DFT-r2SCAN run on Th2CeO6 [Immm, No. 71] finished: calculated band gap = 2.16 eV
LDA (VWN) run on GeBi2Te4 [R3m, No. 160], ultrathin sheet, 1 layer finished: calculated band gap = 0.32 eV; vs experimental value: bulk GeBi2Te4 (R-3m): band gap = 0.18 eV
HSEsol run on InGa2As3 [Imm2], (100) surface, 6.1 Å film finished: calculated band gap = 0.79 eV
HSE06@PBE run on LiBiSeTe [Pmn21], (100) surface, 4.4 Å film finished: calculated band gap = 1.81 eV
PBE0@PBE run on SiGe [Ama2, No. 40], (010) surface plane, 22.2 Å film, hydrogen-capped finished: calculated band gap = 1.89 eV; vs experimental value: Si0.5Ge0.5 (alloy, amorphous): optical gap = 1.43 eV (film, hydrogenated a-Si,Ge:H, about 50 at.% Ge, magnetron sputtered, Tauc plot)
HSE06@PBE run on wurtzite CdTe [P63mc], (10-10) surface, 15.9 Å film finished: calculated band gap = 1.85 eV; vs experimental value: CdTe (P63mc): band gap = 1.47 eV (film, UV-Vis absorption)
DFT-PBEsol run on SrNiO2 [Cmcm, No. 63], (001) surface plane, 3.7 Å film finished: calculated band gap = 0.00 eV
DFT-PBEsol run on YS, (001) slab, about 11 Å thick, with La for the outermost Y finished: calculated band gap = 0.00 eV